{"formula": "Ru2NiCu(11-20) slab", "sg": "R-3m", "case": "film 7.8 angstroms in thickness", "xc": "GGA-PBEsol", "calculated band gap [eV]": 0.0}
{"formula": "GaAs (gallium arsenide)", "sg": "R-3m", "case": "(0001)-oriented surface, film 6.7 angstroms in thickness", "experiment": "bulk GaAs (sphalerite, F-43m): band gap 1.43 eV (at Γ)", "xc": "WC", "calculated band gap [eV]": 0.6}
{"formula": "GaN (gallium nitride)", "experiment": "band gap 3.4 eV (wurtzite, at Γ)", "xc": "r2SCAN meta-GGA", "calculated band gap [eV]": 2.4}
{"formula": "Bi2Sb2Te5Se", "sg": "Cm", "case": "sheet, 2 layers", "xc": "HSE06 hybrid DFT", "calculated band gap [eV]": 0.7}
{"formula": "HfZrSi2SeS", "sg": "P4mm", "xc": "r2SCAN+rVV10", "calculated band gap [eV]": 0.0}
{"formula": "HfTiC2(110) slab", "sg": "P4/mmm", "case": "film 4.5 angstroms in thickness", "xc": "rev-vdW-DF2", "calculated band gap [eV]": 0.0}
{"formula": "ZrP2 (zirconium diphosphide)", "sg": "Pnma", "xc": "BLYP", "calculated band gap [eV]": 0.0}
{"formula": "TiO2-II", "sg": "Pbcn", "experiment": "TiO2 (Pbcn): band gap 3.18 eV (powder, nanostructure, valence-loss EELS and UV-VIS diffuse reflectance)", "xc": "HSE06 hybrid DFT", "calculated band gap [eV]": 4.1}